First-principles data

crystal, symmetry, case, observed, method, result
LuFeAl2, Cmcm, -, -, DFT (r2SCAN), enthalpy of formation -0.33 eV/atom
Pt3Ga2As, Pnma, (011) surface, -, DFT (r2SCAN), work function φ 4.86 eV
CoGaSe3, "P1, no. 1", -, -, r²SCAN+rVV10, calculated electronic band gap 0.00 eV
ScNbF7, Imma, -, -, HSE06+D3, average volume per atom 16.4 Å3/atom
Ca4O3, P4/mmm, -, -, DFT (r2SCAN), average volume per atom 17.2 Å3/atom
SrY2NiO5, "Immm, no. 71", -, -, "PET-OMat, harmonic, on a structure that the potential relaxed and DFT didn't", "frequency of the softest zone-centre optic mode with a machine-learning interatomic potential (negative when imaginary) -62 cm^-1; maximum phonon frequency at Γ from a machine-learned interatomic potential (no NAC) 794 cm^-1; MLIP-predicted frequency of the softest cell-doubling mode (negative for an unstable mode) -138 cm^-1; MLIP minimum phonon frequency ω_min (negative if imaginary, otherwise 0) -138 cm^-1; highest phonon frequency from a machine-learned interatomic potential 798 cm^-1"
Ni3Pd5Ag, I4mm, -, -, DFT (r2SCAN), enthalpy of formation -0.01 eV/atom
Ga2MoO6, "Cmc21, no. 36", -, -, DFT (r2SCAN), calculated minimum vertical gap between the valence and conduction bands 2.62 eV
iron sesquioxide, "Imma, no. 74", -, Fe2O3 (R-3c): formation enthalpy = -824.2 kJ/mol, r²SCAN+U, enthalpy of formation -1.67 eV/atom
CaNb6Ga, "P4/nmm, no. 129", -, -, DFT (r2SCAN), average volume per atom 19.6 Å3/atom
AgNbN2, "R-3m, no. 166", (01-12) surface, -, DFT (r2SCAN), IP 5.28 eV
RhZrTe4, "P-3m1, no. 164", -, -, r²SCAN+rVV10, average volume per atom 27.4 Å3/atom
MgVO2, "P4/mmm, no. 123", -, -, r²SCAN+U, enthalpy of formation -2.57 eV/atom
PbZrF8, "I-4m2, no. 119", -, -, DFT (r2SCAN), crystal density 5.91 g/cm³; formation energy with respect to competing phases 23 meV per atom; cohesive energy 4.58 eV/atom
NaFeO2, P31c, -, "NaFeO2 (R-3m): saturation moment per atom = 1.25 μB (in a saturating field, pulsed-field magnetization to 25 T)", DFT (r2SCAN), net spin moment 0.00 μB/atom
ThCoSn, P4/nmm, -, -, DFT (r2SCAN), modulus of elasticity in shear 39 GPa; Young's modulus of elasticity 101 GPa
TiW2Ni, "Pmmm, no. 47", -, -, DFT (r2SCAN), average volume per atom 14.7 Å3/atom
half-Heusler TiRhSb, -, -, -, AMSET (on r²SCAN's bands), electron mobility μn in the solar cell 106.3 cm²/(V s); μp in the cell 56.3 cm²/(V s)
Sr2MgAlN3, P21/c, -, -, DFT (r2SCAN), net spin moment 0.00 μB/atom
HfMoO5, "Pbcm, no. 57", -, -, r²SCAN+rVV10, crystal density 6.71 g/cm³; formation energy with respect to competing phases 107 meV per atom; cohesive energy 6.60 eV/atom
HfTaW2, "P3m1, no. 156", -, -, DFT (r2SCAN), enthalpy of formation -0.08 eV/atom
CuZnSn, F-43m, -, -, DFT (r2SCAN), enthalpy of formation -0.01 eV/atom
Sb2Se2S, R-3m, "scheme: MBD-FI, parts: layers", -, HSE06+TS (on r²SCAN+rVV10's structures), exfoliation energy from HSE06 with the Tkatchenko–Scheffler correction 15.6 meV Å⁻²
MnS, P63/mmc, -, "MnS (Fm-3m): cohesive energy = 773 kJ/mol (heats of formation); MnS (rock salt, Fm-3m): density = 4.0546 g/cm³ (298 K, X-ray density)", r²SCAN+rVV10, crystal density 4.31 g/cm³; formation energy with respect to competing phases -70 meV per atom; cohesive energy 4.38 eV/atom
RbKZrCl3F3, "P-3, no. 147", -, -, DFT (r2SCAN), modulus of elasticity in shear 7 GPa; Young's modulus of elasticity 17 GPa
CrTiO4, I41md, -, -, r²SCAN+U, highest magnetic moment on any atom 1.84 μB; min(E_non-FM) − EFM 23.8 meV per magnetic atom
La2Re2O7, "Fd-3m, no. 227", -, -, DFT (r2SCAN), "energy gain ΔE of the lowest spin order identified, collinear or noncollinear, vs. the candidate's own order 0.0 meV per magnetic atom; frozen-geometry noncollinear (NCL) energy gain 0.0 meV per magnetic atom; energy gain of noncollinear order over the lowest collinear state 0.0 meV per magnetic atom; noncoplanar energy gain ΔE vs. the lowest collinear or coplanar spin arrangement 0.0 meV per magnetic atom; energy of the FM state above the lowest magnetic order (collinear or noncollinear) 111 meV per magnetic atom; magnetization allowing for noncollinear spins 0.00 T"
BiThO3, C2/m, -, -, DFT (r2SCAN), average volume per atom 16.9 Å3/atom
Sc2Ge2Te5, "Pm, no. 6", -, -, r²SCAN+rVV10, net spin moment 0.00 μB/atom
Y2ScO3N, R3m, (11-20) surface, -, DFT (r2SCAN), surface formation energy 1.24 J/m²
CoNi, "P-3m1, no. 164", -, -, DFT (r2SCAN), bulk elastic modulus 218 GPa
molybdenum tribromide, "P-62m, no. 189", -, -, r²SCAN+rVV10, net spin moment 0.00 μB/atom